{"formula": "AgI-IV", "measured": "AgI (P6mm): volume 34.45 Å³/atom (diffraction)", "xc": "r²SCAN+D4", "volume [Å³/atom]": 31.8}
{"formula": "wolframite-type GaTaO4", "sg": "P2/c", "xc": "GGA-PBE", "formation energy [eV/atom]": -2.41}